PBEsol run on FeCoNi2B4 (Pm) finished: atomic volume = 7.7 Å3/atom
PBEsol run on Ga2AlTe4 (Aem2) finished: atomic volume = 30.8 Å3/atom
Tersoff (force field) run on Si (P43212) finished: atomic volume = 19.1 Å3/atom [measured: Si (Fd-3m): volume 20.02 Å³/atom (298 K, diffraction)]
LDA run on AlO6Pb2Ta (No. 123), P4/mmm order with 67% unlike pairs finished: atomic volume = 11.8 Å3/atom
PET-OMat-S (machine-learned potential) run on MoO12Sc6 (No. 148) finished: atomic volume = 11.6 Å3/atom
SG4 run on Pb4S6SeSn3 (No. 8), +2% uniaxial strain along [010] finished: atomic volume = 25.1 Å3/atom
EAM (force field) run on Al2Ta5W (No. 115) finished: atomic volume = 18.2 Å3/atom
r2SCAN run on Ag3Pt2 (No. 139) finished: atomic volume = 16.3 Å3/atom
rigid-ion Morse (force field) run on ordered Zr0.5Ti0.5O2 (No. 4) (remark: doubtful) finished: atomic volume = 10.7 Å3/atom
HSE06+D3 run on F3P (No. 40), +1.5% biaxial strain in the (100) plane finished: atomic volume = 18.6 Å3/atom
PBEsol run on Pt5Cu (Cmmm) finished: atomic volume = 14.5 Å3/atom
PBEsol+D3(BJ) run on BiLuO3 (No. 161) finished: atomic volume = 14.6 Å3/atom
rev-vdW-DF2 run on SbSe4Te (No. 15) finished: atomic volume = 26.8 Å3/atom
PET-OMat-S (machine-learned potential) run on D0a MoNi3 finished: atomic volume = 11.8 Å3/atom [measured: volume 11.90 Å³/atom (diffraction)]
CHGNet 0.3.0 (machine-learned potential) run on GaGeMn (No. 129), +1.2% biaxial strain in the (001) plane (remark: doubtful: it relaxed to a cell whose proportions differ from the given one's by over 8%) finished: atomic volume = 15.8 Å3/atom
BEEF-vdW run on Al3CoHf3PdPt (No. 174) finished: atomic volume = 17.0 Å3/atom
r²SCAN+rVV10 run on LaO2TeY (No. 107), -1.6% biaxial strain in the (001) plane finished: atomic volume = 20.1 Å3/atom
r2SCAN run on Zr4Ir2Co (R-3m), at 8 GPa finished: atomic volume = 18.5 Å3/atom
PBEsol run on AsO8SbSc2 (No. 65) finished: atomic volume = 11.2 Å3/atom
r2SCAN run on Cu3AuAg2Zn8 (Pm), at 2.5 GPa (remark: doubtful: the cell's symmetry or starting geometry may have kept it from a lower structure) finished: atomic volume = 14.1 Å3/atom
HSE06 run on Au2BiIn (No. 123) (remark: doubtful: the k-mesh, or the interpolation on it, may be too coarse) finished: atomic volume = 24.6 Å3/atom
HSE06 run on BaCa2FGaO4 (No. 140) finished: atomic volume = 13.7 Å3/atom
PET-OMat-S (machine-learned potential) run on In2S3 (No. 167) finished: atomic volume = 22.9 Å3/atom [measured: volume 21.83 Å³/atom (diffraction)]
optPBE-vdW run on ordered TiS0.5Se1.25Te0.25 (No. 156) finished: atomic volume = 22.9 Å3/atom